Calculated properties

- ScBr in R-3m: r²SCAN+D4 (remark: the magnetic order is undecided) maximum on-site magnetic moment 0.42 μ_B, magnetization 0.19 T, unsigned degree of spin polarisation at E_F 71 %, ferromagnetic stabilization energy relative to the lowest competing magnetic order 1 meV per magnetic atom
- HfTi3C4 in Pm-3m: DFT (r2SCAN) volumetric mass density 7.12 g/cm^3, E_hull (compound itself excluded from the hull) 54 meV per atom, E_coh per atom 7.31 eV per atom, DOS at the Fermi level 0.11 per eV per atom
- Ca2PbO4 in Pbam: DD-r²SCANH with spin-orbit coupling calculated band gap E_g 3.61 eV; vs experimental value: band gap 2.94 eV (orthorhombic, powder)
- CsPrZnTe3 in Cmcm: hybrid DFT (HSE06) (remark: 4f levels left out) calculated smallest direct gap 2.07 eV; vs experimental value: band gap 2.12 eV (orthorhombic, approximate)
- ScC in Pnma, dilute-limit Be incorporation: DFT (r2SCAN) C-site substitutional solution enthalpy of Be 1.87 eV, enthalpy of solution of Be substituting for C at the solubility limit 2.33 eV, change in supercell volume on replacing one carbon atom with beryllium 7.8 Å^3
- Hf2SiAs3 in P-4m2: r²SCAN+rVV10 volume per atom 17.9 Å^3/atom
- TmNi2Si2 in I4/mmm: DFT (r2SCAN) formation energy -0.88 eV per atom
- SrCa3O4 in Pm-3m, (110) face: the study of adsorption in HSE06 (starting from r²SCAN's structures) ΔE_F* (HSE06) 0.27 eV
- orthoferrite YFeO3: r²SCAN+U maximum on-site magnetic moment 3.94 μ_B, magnetization 0.00 T, ferromagnetic stabilization energy relative to the lowest competing magnetic order -206 meV per magnetic atom; vs experimental value: saturation magnetisation 0.0105 T (orthoferrite, single crystal)
- Mn2Al3Si2 in Cm: DFT (r2SCAN) volume per atom 13.2 Å^3/atom
- NiPtGe2 in P21/m: DFT (r2SCAN) net magnetic moment μ 0.00 μ_B/atom
- Co2Ni3 in I4/mmm: DFT (r2SCAN) net magnetic moment μ 1.18 μ_B/atom
- SrSc4Si5O17 in P2_1/m: r²SCAN+rVV10 equilibrium crystal shape (ECS) elongation 1.23, degree of flatness of the equilibrium particle shape 1.13, relative area of the most exposed facet family in the Wulff construction 24 %, Wulff-averaged surface energy 1.58 J m⁻², formation energy at a particle size of 5 nm -3.310 eV per atom, sphericity of the Wulff shape 0.925
- TiTc2Sb in Fm-3m: DFT (PBEsol) bulk modulus K 232 GPa
- TmPt3Ga2 in P6_3/mmc: DFT (r2SCAN) formation energy -1.05 eV per atom
- Hf6Al2N in Fm-3m: DFT (r2SCAN) volumetric mass density 11.33 g/cm^3, E_hull (compound itself excluded from the hull) 108 meV per atom, E_coh per atom 6.17 eV per atom, DOS at the Fermi level 0.90 per eV per atom
- NaBa4Al2B8O18Br3 in P42nm: an estimate of Ce³⁺'s light (PBEsol ΔSCF and a learned potential's force constants) estimated Stokes shift for trivalent cerium 0.21 eV, predicted full width at half maximum of each of the two Ce³⁺ emission sub-bands at 300 K 183 meV
- BaIrO5 in P-1: DFT (r2SCAN) volumetric mass density 7.02 g/cm^3, E_hull (compound itself excluded from the hull) 127 meV per atom, E_coh per atom 4.63 eV per atom
- AgCdInS3 in Cm: hybrid DFT (HSE06) calculated smallest direct gap 1.26 eV, bandgap calculated with spin–orbit coupling (SOC) 1.25 eV
- Ca2PtIrO6 in C2/m: DFT (r2SCAN) (remark: the crystal is unstable) energy required to liberate one O2 molecule 2.10 eV per molecule
- Mg4Ag2Ga5 in P2/m: DFT (r2SCAN) net magnetic moment μ 0.00 μ_B/atom
- PtIn31Te16Se32 in Cm: r²SCAN+rVV10 volumetric mass density 5.13 g/cm^3, E_hull (compound itself excluded from the hull) 43 meV per atom, E_coh per atom 3.23 eV per atom
- Cd3ZnS4 in P-43m, (100) face: r²SCAN+rVV10 surface energy σ 0.78 J m⁻²
- HgGa2S2 in R-3m: vdW-DF3-opt2 volume per atom 24.2 Å^3/atom
- Y2Cl3 in C2/m: G₀W₀@r²SCAN calculated G0W0 band gap 1.50 eV; vs experimental value: optical gap 1.14 eV (at room temperature, from optical reflectance, on a pressed powder)
- ZrTiN2 in R-3m, Ne in an interstitial position: DFT (r2SCAN) binding energy of an extra neon atom to the host lattice -7.65 eV, ΔV_rel(Ne_i) 17.1 Å^3, difference in total cell magnetic moment (with minus without one interstitial Ne atom) 0.00 μ_B
- HgGa4Sb4Te in R3m: r²SCAN+rVV10 volumetric mass density 6.13 g/cm^3, E_hull (compound itself excluded from the hull) 14 meV per atom, E_coh per atom 2.83 eV per atom
- SrCaP2 in P-62m, (11-21) face: DFT (r2SCAN) (remark: may be polar) surface energy σ 0.90 J m⁻²
- LiIn2S3Br in R-3m, (01-12) face: r²SCAN+rVV10 electron affinity (semilocal DFT) 4.13 eV, IE (semilocal DFT) 6.29 eV
- GeS in Cmcm: the study of doping limits (r²SCAN+rVV10, against HSE06's band edges) p-type pinning level E_pin − E_VBM -1.05 eV
- Cu2MgSiSeS3 in Cm: DFT (r2SCAN) bulk modulus K 77 GPa
- cubic CdMn7O12: DFT (r2SCAN) bulk modulus K 216 GPa